First-principles data

[MACE-MPA-0 (machine-learned potential)] monoclinic Ca3Ga2Sb4 (space group C2/c): shear modulus (VRH average) = 18.35 GPa, E_Hill = 46.59 GPa, Poisson's ratio (Voigt–Reuss–Hill average) = 0.270, polycrystalline longitudinal sound velocity = 3.560 km/s, transverse acoustic velocity vT in polycrystalline form = 2.000 km/s, Debye temperature (elastic) = 213.2 K
[LAK] orthorhombic Al4As5Ga (space group Imm2) (remark: doubtful: it includes the strain energy of another functional's geometry): formation energy from the elements = -0.6 eV atom⁻¹
[DFT (PBEsol)] monoclinic Al2As2GaSb (space group Pm): direction-averaged hole mass mh (harmonic mean) = 0.165 m0, shear modulus (VRH average) = 36.55 GPa, E_Hill = 92.26 GPa, Poisson's ratio (Voigt–Reuss–Hill average) = 0.262, calculated Vickers hardness (empirical relation) = 5.519 GPa
[DFT (PBEsol)] SrCaZnTe3 (space group Cmcm): average high-frequency dielectric constant = 7.691, orientationally averaged refractive index in the long-wavelength limit = 2.773
[hybrid DFT (HSE06)] L12 MgPt3: volume per atom = 15 Å³/atom [measured: MgPt3 (P4/mmm): volume 14.00 Å³/atom (diffraction)]
[DFT (PBEsol)] Ca2Cu4Te3Se (space group Cm), at 1.5 GPa: volume per atom = 21 Å³/atom
[PET-OMat-S+D3(BJ) (machine-learned potential)] PbSb2O6-type O6Sb2Sr: volume per atom = 15 Å³/atom [measured: volume 14.35 Å³/atom (294 K, diffraction)]
[hybrid DFT (HSE06)] CsCl-type MnRh, (110) biaxial strain, ε = +0.8%: wavenumber of the lowest-lying optical phonon at the Brillouin zone centre (negative if imaginary) = 207.9 cm⁻¹